Calculated properties

## orthorhombic MgSb₂ in Immm, #71
r²SCAN+rVV10 results
volume: 25.9 Å³ per atom

## tetragonal Sr₂Y₃N₃H₄ in I4/mmm, #139
r²SCAN results
volume: 14.2 Å³ per atom

## cubic Ge₃As₄ in P4̄3m, #215
r²SCAN results
volume: 23.3 Å³ per atom

## orthorhombic HfB (hafnium monoboride) in Cmcm, #63
r²SCAN results
volume: 12.9 Å³ per atom

## trigonal Ho₃AsSeS in P3m1, #156
r²SCAN+rVV10 results
volume: 22.3 Å³ per atom

## Ag2CoSnS4 in I-4
r²SCAN+rVV10 results
volume: 22.2 Å³ per atom

## orthorhombic RbPrCdS₃ in Cmcm, #63
r²SCAN+rVV10 results
volume: 28.4 Å³ per atom

## orthorhombic KNiF₅ in Pna2₁, #33, spin-paired calculation
r²SCAN results
volume: 14.1 Å³ per atom

## monoclinic Zn₄(NH₂)₄ClF₃ in Cm, #8
r²SCAN results
volume: 13.5 Å³ per atom

## orthorhombic NaCa₂PbSe₃Br in Pmmm, #47
r²SCAN results
volume: 27.3 Å³ per atom

## FeAl3 in P42/mnm
r²SCAN results
volume: 15.2 Å³ per atom

## Y3Ga5Si in P-62m
r²SCAN results
volume: 20.4 Å³ per atom

## trigonal K₂O (potassium monoxide) in P3̄m1, #164
HSE06+D3 results
volume: 21.6 Å³ per atom
experiment: K2O (Fm-3m): volume = 22.22 Å³/atom (diffraction)

## orthorhombic Cs₃YSb₂ in Ibam, #72
r²SCAN results
volume: 51.3 Å³ per atom

## cubic Re₃Ni in Pm3̄m, #221
r²SCAN results
volume: 13.6 Å³ per atom

## NaHf2BO2 in P-3m1
r²SCAN results
volume: 12.8 Å³ per atom